ilmenite CdTiO₃, at p = 4 GPa
functional: DFT-PBEsol
volume: 12 Å3/atom
expt.: CdTiO3 (R-3) at ambient pressure: volume 11.85 Å³/atom (diffraction)

Sc₂TiO₃ in P-3m1
functional: DFT-PBEsol
volume: 10 Å3/atom

AgSbTe₂ in Cmmm
functional: SOGGA
volume: 26 Å3/atom
expt.: AgSbTe2 (P4/mmm): volume 27.91 Å³/atom (293 K, diffraction)

Rh, under biaxial strain of +1% in the (110) plane
functional: AM05
volume: 14 Å3/atom
expt.: unstrained Rh (Fm-3m): volume 13.75 Å³/atom (diffraction)

Sn₂Pb₃Se₃Te₂ in R-3m
functional: DFT-PBEsol
volume: 29 Å3/atom

HgGeTe in C2/m
functional: DFT-PBEsol
volume: 29 Å3/atom

TiPd2Ag4 in C2/m, at 10 GPa
functional: EAM (force field)
remark: doubtful: it relaxed to a cell whose proportions differ from the given one's by over 8%
volume: 15 Å3/atom

orthorhombic SiS₂ in Ibam, under biaxial strain of -4.5% in the (010) plane
functional: SevenNet-0+D3(BJ) (machine-learned potential)
volume: 23 Å3/atom
expt.: unstrained SiS2 (Ibam): volume 24.96 Å³/atom (diffraction)

BaCaSb in P4/nmm
functional: DFT-PBEsol
volume: 36 Å3/atom

In₇N₂P₂Sb₃ in R3m
functional: PET-OMat-S (machine-learned potential)
volume: 27 Å3/atom

Sc₃UCo₆Ge₂ in P3m1, under biaxial strain of +3% in the (0001) plane
functional: DFT-PBEsol
volume: 14 Å3/atom

Cs2Cu2HfTe4 in C222
functional: DFT (r2SCAN)
volume: 34 Å3/atom

SiGe11 in C222
functional: SevenNet-0 (machine-learned potential)
volume: 23 Å3/atom

FeCo₆Pt₇ in C2/m, under biaxial strain of +1% in the (001) plane
functional: DFT-PBEsol
volume: 13 Å3/atom

Ti₃MoCo₄ in R-3m
functional: DFT-PBEsol
volume: 13 Å3/atom

Ru₃Cu₂Co₂ in C2/m
functional: MACE-MPA-0 (machine-learned potential)
volume: 13 Å3/atom

Fe₃PdTe₈ in C2/m
functional: DFT-PBEsol
volume: 22 Å3/atom

CaCoNi₂Ga₄ in R-3m, under biaxial strain of +0.75% in the (10-10) plane
functional: DFT (r2SCAN)
volume: 16 Å3/atom

LiBi₂NbO₆ in R3, 50% unlike-species pairs, R3 ordering
functional: PET-MAD-S 1.6 (machine-learned potential)
volume: 13 Å3/atom

Zn2Hg2SSe3 in R3m
functional: DFT-PBEsol
volume: 25 Å3/atom

Li₂MgGeS₄ in I-4
functional: BLYP
volume: 22 Å3/atom

SeO2 in Pmc21, -0.75% biaxial strain in the (100) plane
functional: r2SCAN+D3(BJ)
volume: 14 Å3/atom
expt.: unstrained SeO2 (P42/mbc): volume 14.75 Å³/atom (286 K, diffraction)

Li₂MgCdP₂ in P-4m2
functional: MACE-MPA-0+D3(BJ) (machine-learned potential)
volume: 18 Å3/atom

CrPd2Ag in P4/mmm, at 8 GPa
functional: PET-OMat-S (machine-learned potential)
volume: 15 Å3/atom